At the rSCAN level, Ge4SSe3 (Pm-3m, #221) shows an E_f of -0.14 eV/atom.

According to PBE+U, CoEuInSn3 (Cmmm, #65) has an E_f of -0.17 eV/atom.

At the PBEsol level, PbSiSn (Cm, #8) shows an E_f of 0.24 eV/atom.

At the BLYP level, Fe2Tl (Cmmm) (remark: not the ground state; doubtful: it includes the strain energy of another functional's geometry) shows an E_f of 0.75 eV/atom.

At the PET-OMat-S (machine-learned potential) level, FeGe2LaMn (I-4m2, #119) shows an E_f of -0.48 eV/atom.

According to PBEsol, CoZnAl (F-43m) has an E_f of -0.01 eV/atom.

According to PBEsol, Ni2Sc2SnTe (R3m, #160) has an E_f of -0.85 eV/atom.

According to r2SCAN, GeSi3 (P-4m2, #115) has an E_f of 0.01 eV/atom.

At the LDA level, Cd3S4Sn (P4/mmm, #123) shows an E_f of -0.65 eV/atom.

At the PBEsol level, SnSi2Ge3 (Cm) (Cm order) (remark: doubtful: it includes the strain energy of another functional's geometry) shows an E_f of 0.06 eV/atom.

Experimentally, N4Si3 (P63/m) has a formation enthalpy of -828 kJ/mol (powder, 298.15 K, fluorine combustion calorimetry). According to SevenNet-l3i5 (machine-learned potential), β-N4Si3 (P63/m, #176) (P63/m before relaxation) has an E_f of -1.14 eV/atom.

According to SevenNet-l3i5 (machine-learned potential), CdF4Mg (Cmmm, #65) has an E_f of -2.88 eV/atom.

In experiments on GeTe (R3m), the formation enthalpy is -33.5 kJ/mol. According to rev-vdW-DF2, γ-GeTe (Pnma) has an E_f of -0.09 eV/atom.

Experimentally, CoSi (P213) has a formation enthalpy of -24 kcal/mol (FeSi type). According to WC, B20 CoSi (P213) (remark: doubtful: it includes the strain energy of another functional's geometry) has an E_f of -0.69 eV/atom.

At the MACE-MPA-0 (machine-learned potential) level, HfSi2O6 (C222) shows an E_f of -3.13 eV/atom.

According to MACE-MPA-0 (machine-learned potential), Ge9Sn (Imm2, #44) has an E_f of 0.02 eV/atom.